DFT results

Task: estimate the r2SCAN+SOC result for trigonal PtSiCSn [P3m1] (under 6 GPa).
Answer: D(E) averaged from about 0.2 eV below to about 0.2 eV above EF 0.284 states/eV per atom

Task: estimate the HSE06@PBE result for an isolated sheet of gallium(II) sulfide.
Answer: conduction band minimum below the vacuum level 3.57 eV

Q: What does PBE give for a sheet of SnGeSe4 (+2.4% biaxial strain in its plane)?
A: The harmonic mean of the directional hole effective masses is 0.395 m₀, the total energy per atom referenced to zero strain is 10.98 meV/atom and the average in-plane stress (tensile positive) is 1.732 N/m.

Task: estimate the PBEsol result for cubic Fe3Sn [Pm-3m] (at the lattice parameters of Fe3Ga).
Answer: D(E) averaged from about 0.2 eV below to about 0.2 eV above EF 0.761 states/eV per atom, average vF 2.253 10⁵ m/s, spin polarisation near the Fermi level -69.65 %, modulus of rigidity (Hill average) 99.09 GPa, E_VRH 267.4 GPa and elastic constant C11 360.5 GPa

Q: What does optB88-vdW give for monoclinic ordered Hf0.25Zr0.75O2 [P2]?
A: The harmonic mean of the directional hole effective masses is 2.207 m₀.

Q: What does PET-OMAD-S (machine-learned potential) give for an isolated sheet of SnPtSe4 (+0.5% equibiaxial in-plane strain)?
A: The lowest optical phonon frequency at Γ (imaginary shown as negative) is 72.66 cm-1.

Q: What does PBEsol give for cubic Sc3GaC [Pm-3m] (at the lattice parameters of Sc3SnC)?
A: The ⟨dNN⟩ is 2.425 angstrom and the average distance from the Ga site to its 12 nearest neighbors is 3.168 angstrom.

When Si3N4 (P63/m) is measured, the density is 3.19 g/cm³ (β, x-ray diffraction) and a = 7.608, c = 2.911 Å (hexagonal, 298 K, hexagonal form with the shorter c axis).
Task: estimate the PBE result for beta-Si3N4 [P63/m].
Answer: crystallographic density Dx 3.134 g/cm3, ⟨dNN⟩ 1.744 angstrom, lattice parameter along the a axis 7.661 angstrom, c lattice constant 2.925 angstrom and closest interatomic contact involving silicon 1.742 angstrom

Measurements on unstrained NaNO2 (Imm2) find an optical gap of 3.14 eV (single crystal, 298 K, approximate, optical absorption edge).
Q: What does PBE0@PBE give for ferroelectric sodium nitrite (biaxially strained by -2.4% in the (100) plane)?
A: The computed smallest direct gap is 5.472 eV.

Q: What does PBEsol give for hexagonal TiWGe [P-62m] (under 3 GPa)?
A: The computed E_gap is 0.00 eV.

Task: estimate the PBE result for tetragonal ordered In0.5Al0.5Sb [P-4m2] (shear strain of +3% between the [001] and [110] directions).
Answer: lowest optical phonon frequency at Γ (imaginary shown as negative) 49.90 cm-1

Task: estimate the PBEsol result for Co6Pd [C2/m] (-1.2% biaxial strain in the (001) plane) (remark: doubtful).
Answer: total energy per atom referenced to zero strain 3.624 meV/atom

Task: estimate the LDA result for orthorhombic Ti3Pt2CuAl6 [Imm2] (biaxially strained by +3% in the (010) plane).
Answer: lattice parameter along the a axis 3.957 angstrom, b-axis lattice constant 3.794 angstrom, c lattice constant 23.97 angstrom, crystallographic density Dx 7.007 g/cm3, ⟨dNN⟩ 2.669 angstrom and shortest Pt–neighbor distance in the first coordination shell 2.602 angstrom

Task: estimate the PBEsol result for tetragonal ordered ZnS0.25Se0.75 [P4/mmm].
Answer: formation energy per atom -0.44 eV atom⁻¹

Q: What does r2SCAN+rVV10 give for orthorhombic Na12Au2CuAgO8 [Amm2] (biaxially strained by -3% in the (001) plane)?
A: The computed smallest direct gap is 1.806 eV.

Task: estimate the PBE result for monoclinic PbS2O5 [P2_1/c] ((001) biaxial strain, ε∥ = +3%, ε⊥ = 0).
Answer: computed smallest direct gap 3.691 eV

Task: estimate the PBEsol result for cubic ordered K0.5Rb0.5Au [Fm-3m].
Answer: modulus of rigidity (Hill average) 10.61 GPa, E_VRH 27.49 GPa, elastic constant C11 29.87 GPa, elastic constant C12 18.68 GPa, elastic constant C44 16.26 GPa and ν_VRH 0.296

Q: What does rVV10 give for orthorhombic tin monoxide [Pmn2_1] (biaxially strained by -3% in the (010) plane)?
A: The lowest optical phonon frequency at Γ (imaginary shown as negative) is 92.02 cm-1.

Task: estimate the MACE-MPA-0 (machine-learned potential) result for orthorhombic AuCuSn8 [C222] (uniaxial [100] strain of +1%).
Answer: volume per atom 25.5 Å³/atom

Task: estimate the PBEsol result for Hf2VCN2 [I4mm] (remark: not the ground state).
Answer: computed E_gap 0.00 eV

When Nb2O5 (C2/m) is measured, the volume is 14.64 Å³/atom (diffraction).
Task: estimate the LDA result for R-Nb2O5 [C2/m].
Answer: volume per atom 13.6 Å³/atom

Q: What does r²SCAN give for orthorhombic ordered In0.5Al0.5P0.5Sb0.5 [Pmm2] (biaxially strained by -1.5% in the (010) plane)?
A: The computed E_gap is 0.43 eV.

Task: estimate the PBEsol result for ScRuFe2O6 [R3].
Answer: D(E) averaged from about 0.2 eV below to about 0.2 eV above EF 0.417 states/eV per atom, spin polarisation near the Fermi level -80.97 % and maximum atom-resolved spin moment 3.568 μ_B

Task: estimate the SCAN result for tetragonal SrAl2ZrO6 [P4/mmm].
Answer: computed E_gap 2.18 eV